DFT results

Zr2ThTe (P4_2/n); r2SCAN; ρ_calc 8.66 g/cc; E_compound − E_competing phases 156 meV per atom; cohesive energy (E_coh) 5.36 eV atom⁻¹; total DOS at the Fermi energy 0.87 per eV per atom
Lu2O3 (Ia-3); HSE06; calculated energy band gap 5.36 eV; vs lab value: band gap 5.5 eV (optical edge)
K7NaZn4Ge4O17 (P2_1); r2SCAN; atomic volume 14.9 Å3/atom
RbKNb2O6 (P4mm); the study of doping limits (r2SCAN, against HSE06's band edges); p-type doping limit above the VBM 1.07 eV; CBM energy minus n-type Fermi-level pinning energy -1.22 eV
NaTaTe2 (P63/mmc), (10-11) surface; r2SCAN+rVV10; surface formation energy 0.61 J/m2
lanthanum rhodium oxide (Pnma), (1 2 1) face; r2SCAN; surface formation energy 1.52 J/m2
Sr8SiBi2Te3 (C2); r2SCAN+rVV10; ΔEf -1.37 eV atom⁻¹
AuSr2O2Cl (R-3m); r2SCAN; atomic volume 22.2 Å3/atom
Hf7YbO6N6 (Pa-3); r2SCAN; ρ_calc 10.38 g/cc; E_compound − E_competing phases 40 meV per atom; cohesive energy (E_coh) 7.36 eV atom⁻¹
AmZnCsSe2S (Cmcm); r2SCAN; bulk modulus B 26 GPa
V8TlSe14S2 (Pm); r2SCAN (remark: the magnetic order is undecided); magnetization M 0.39 μB/atom
Ag2SnTe3 (Imm2), (010) surface; RPA, on RPBE's structures (remark: relaxed again to a volume 10% larger than its try's); ΔE_ads of OH at the RPA level 1.25 eV
SnPt3 (I4/mmm), (2 1 3) face; r2SCAN; surface formation energy 1.25 J/m2
VNbTa2C4 (Pmmn); r2SCAN; ρ_calc 10.79 g/cc; E_compound − E_competing phases 60 meV per atom; cohesive energy (E_coh) 7.79 eV atom⁻¹; total DOS at the Fermi energy 0.20 per eV per atom
Cu2TiF6 (P42/mnm); r2SCAN; ΔEf -2.52 eV atom⁻¹
Ti7Ir2C6 (P-3m1); r2SCAN; magnetization M 0.00 μB/atom
Zn2Be4Na3K3P6 (C2/m), (0 0 1) face; r2SCAN (remark: may be polar); surface formation energy 1.09 J/m2
Al2GeSe (Pna21), (210) surface; r2SCAN; surface formation energy 0.69 J/m2
Zn2CuSi4BN8 (Pmn2_1); HSE06; atomic volume 9.4 Å3/atom
Hf16O31Te (P1); r2SCAN; ΔEf -3.60 eV atom⁻¹
Ga2La4O9 (P2_1/c); HSE06; ΔEf -3.08 eV atom⁻¹
RuZrRhScTe2 (R3m); r2SCAN; ρ_calc 7.96 g/cc; E_compound − E_competing phases 8 meV per atom; cohesive energy (E_coh) 5.34 eV atom⁻¹
CoNbSi (Pnma); PBEsol; bulk modulus B 237 GPa
AgBa4AsSe2 (P4/mmm); r2SCAN+rVV10; modulus of rigidity (G) 19 GPa; Young's modulus E 49 GPa
W23Sn3Bi3 (P4mm); r2SCAN+rVV10; ΔEf 0.08 eV atom⁻¹
Cu6BaSi2 (Cmcm), (1 1 2) face; r2SCAN; surface formation energy 1.18 J/m2
Y4Si9 (P1); r2SCAN+rVV10; ΔEf -0.55 eV atom⁻¹
Cs2SnSe3 (C2/m), (11-2) surface; r2SCAN+rVV10; surface formation energy 0.26 J/m2
HfRb3SbO6 (R-3c); r2SCAN; ρ_calc 5.53 g/cc; cohesive energy (E_coh) 4.79 eV atom⁻¹
AuYO2 (P6_3/mmc); r2SCAN; modulus of rigidity (G) 28 GPa; Young's modulus E 78 GPa
CaRb2F4 (I4/mmm); r2SCAN; atomic volume 19.6 Å3/atom
Hg3Re3Hf5 (P4/nmm), (0 0 1) face; r2SCAN; surface formation energy 0.67 J/m2